When Ag5Cu3 (#38) is calculated with r²SCAN, the V/N is 15.2 Å3/atom.
When C3H5N3O8 (#36) (ε_biax = -1% in the (001) plane) is calculated with rVV10, the V/N is 9.9 Å3/atom. Experiment gives unstrained C3H5N3O8 (Cmc21) a volume of 10.48 Å³/atom (293 K, diffraction).
When FeAuSb4 (#10) (ε_biax = +1.5% in the (001) plane) is calculated with PBEsol+DMFT, the maximum dynamically screened moment of a d shell in the paramagnetic state is 0.526 μB, the max. instantaneous d moment is 1.720 μB and the quasiparticle mass renormalization is 1.432.
When Rb2NiBr5 (I4mm) is calculated with LDA, the maximum spin magnetic moment on a single atom is 0.620 μB.
When C16H10CdN4S4 (#5) is calculated with rVV10, the V/N is 12.1 Å3/atom.
We ran PBEsol on Cr5NiTe8 (#10) and found that its electronic density of states near the Fermi level (within about 0.4 eV) is 0.513 states/eV per atom, its spin polarization near EF is 35.50 % and its maximum spin magnetic moment on a single atom is 3.002 μB.
When Rh4InAl3 (P4/mmm) (-1% biaxial strain in the (001) plane) is calculated with r²SCAN, the strain along the (001) plane normal is 1.737 %.
When Ba3SiSe (Imma) is calculated with PBEsol, the formation enthalpy is -0.88 eV atom⁻¹.